Simulation summary

B1 lead(II) sulfide by PBEsol => longitudinal speed of sound in a polycrystal 3.668 km/s, transverse speed of sound in a polycrystal 2.064 km/s, elastic Debye temperature 231.7 K [experimental value: longitudinal speed of sound = 3460 m/s (NaCl type), transverse speed of sound = 2.049 km/s (295 K, Voigt-Reuss-Hill average of measured elastic constants), Debye temperature = 225 K (cubic NaCl, calorimetric, three-dimensional Debye fit, 50 K to room temperature)]
Br4 Cs3 Fr3 H2 [C2/m] by PET-MAD-S 1.6 (machine-learned potential) => volume 44.2 Å³ per atom
LiNbO3-type MgTiO3 [R3c], -0.5% uniaxial strain along [0001] by HSE06 => theoretical band gap 5.04 eV [experimental value: unstrained MgTiO3 (R-3): band gap = 3.7 eV (298 K)]
Bi1 Hf1 Ti2 [P4/mmm] by MS-B86bl => density of states within about 0.2 eV of the Fermi level 1.115 states/eV per atom, mean Fermi velocity 2.455 10⁵ m/s
purple plague (AuAl2) [Fm-3m], +1.2% biaxial strain in the (001) plane by r2SCAN-L => theoretical band gap 0.00 eV [experimental value: unstrained AuAl2 (Fm-3m): band gap = 0 eV (a metal, no gap)]
chalcopyrite silver gallium telluride by rev-vdW-DF2 => volume 30.8 Å³ per atom [experimental value: volume = 29.51 Å³/atom (diffraction)]
NiTe$_2$ (nickel ditelluride) [Pa$\bar{3}$] by PBEsol (remark: doubtful: the k-mesh, or the interpolation on it, may be too coarse) => mean linear thermal expansion coefficient at 300 K 13.51 10⁻⁶/K, mean Grüneisen parameter at 300 K 1.954
Cu3Ag [I4/mmm], on the lattice of Cu3In by TM => theoretical band gap 0.00 eV
Be2 Hg1 S2 Se2 Zn1 [Cmm2] by PBEsol => bulk modulus 74 GPa
Ge1 Mg3 Te4 [I$\bar{4}$2m] by r²SCAN => lowest optical phonon at the zone centre (negative if imaginary) 44.36 cm⁻¹, mean electronic relative permittivity 6.499, long-wavelength refractive index (mean over directions) 2.549
Mg1 Se1 Te4 Zn4 [Imm2], +2.4% uniaxial strain along [001], other dimensions held by PBEsol => lowest optical phonon at the zone centre (negative if imaginary) 36.43 cm⁻¹
W2IrNi [Pmmm], on the lattice of W2IrPt by r2SCAN+rVV10 => density of states within about 0.2 eV of the Fermi level 0.729 states/eV per atom, mean Fermi velocity 3.648 10⁵ m/s